Computed values

At the GGA-PBE level, cubic GeC7 (P-43m) shows an a of 3.865 angstrom, a volumetric mass density of 4.506 g/cc and a mean nearest-neighbour distance of 1.655 angstrom.
At the PW91 level, trigonal AgCuPt (P3m1) shows a V/N of 15.2 Å3/atom.
At the r2SCAN+D3(BJ) level, monoclinic HfZrTa2Te8 (P2/m) (-2.4% strain applied along the [010] axis) shows a V/N of 28.3 Å3/atom.
According to GGA-PBEsol, R-phase BiFeO3 (under 2.5 GPa) has an a of 5.520 angstrom, a lattice parameter c of 13.47 angstrom, a volumetric mass density of 8.768 g/cc, a mean nearest-neighbour distance of 2.004 angstrom, a distance from iron to the closest atom in its first coordination shell of 1.927 angstrom and a longest Fe bond length in the first coordination shell of 2.089 angstrom. Measurements on BiFeO3 (R3c) at ambient pressure find a = 5.582, c = 13.875 Å (ceramic, phase in multiphase sample milled 5 h and sintered at 850 °C, XRD Rietveld refinement) and a density of 8.4 g/cm³.
At the AM05 level, orthorhombic NiPt3Pd2Au2 (Fmm2) shows a density of electronic states g(E) within roughly 0.2 eV on either side of the Fermi level of 1.442 states/eV per atom, a spin polarization P close to the Fermi level of -41.73 % and a largest atomic spin magnetic moment of 0.779 Bohr magnetons.
At the GGA-PBE level, trigonal YAl2Si2 (P-3m1) (remark: doubtful: it includes the strain energy of another functional's geometry) shows a ΔH_f of -0.38 eV per atom.
At the GGA-PBE level, orthorhombic Sc3Co6Ga5 (Pmmn) shows an a of 4.032 angstrom, a lattice parameter b of 10.99 angstrom and a lattice parameter c of 9.059 angstrom.
At the DFT-LDA level, 3R-MoSe2 (R3m) (+1.5% biaxial strain in the (0001) plane, other dimensions held) shows an average electron effective mass of 0.60 m_0. As measured, MoSe2 (1H monolayer, P63/mmc) has an electron mass of 0.8 m_e (monolayer, temperature dependence of Shubnikov-de Haas oscillation amplitude).
According to HSE, MnSnSe3 (R3) (-1% uniaxial strain along [0001]) has a net magnetic moment μ of 0.76 μB/atom.
At the r²SCAN level, monoclinic ordered Sn0.5Si0.5O2 (Cc) (+1.2% strain applied along the [010] axis) shows an energy difference ΔE with respect to the unstrained lattice of 0.062 meV per atom and a σ (uniaxial, tension positive) of 0.512 GPa.
According to r²SCAN, TiZr2NbSi4 (Pmmm) has a density of electronic states g(E) within roughly 0.2 eV on either side of the Fermi level of 0.482 states/eV per atom.
According to GGA-PBEsol, MgZn2Se3 (Imm2) has a V/N of 23.6 Å3/atom.
At the GGA-PBE level, cubic K2TaSbO6 (Fm-3m) shows a frequency of the lowest Γ-point optical mode (negative values denote imaginary frequencies) of 124.3 1/cm.
According to mBJ, Cd2Mg6S5Se3 (P3m1) (-1.5% biaxial strain in the (0001) plane) has an average electron effective mass of 0.40 m_0.
According to GGA-PBE, Ni (Fm-3m) (+0.75% biaxial strain in the (001) plane) has a V/N of 11.0 Å3/atom. As measured, unstrained Ni (Fm-3m) has a volume of 10.94 Å³/atom (293 K, diffraction).
According to PET-OMat-S (machine-learned potential), hexagonal NbAl5 (P6322) has a frequency of the lowest Γ-point optical mode (negative values denote imaginary frequencies) of 146.7 1/cm.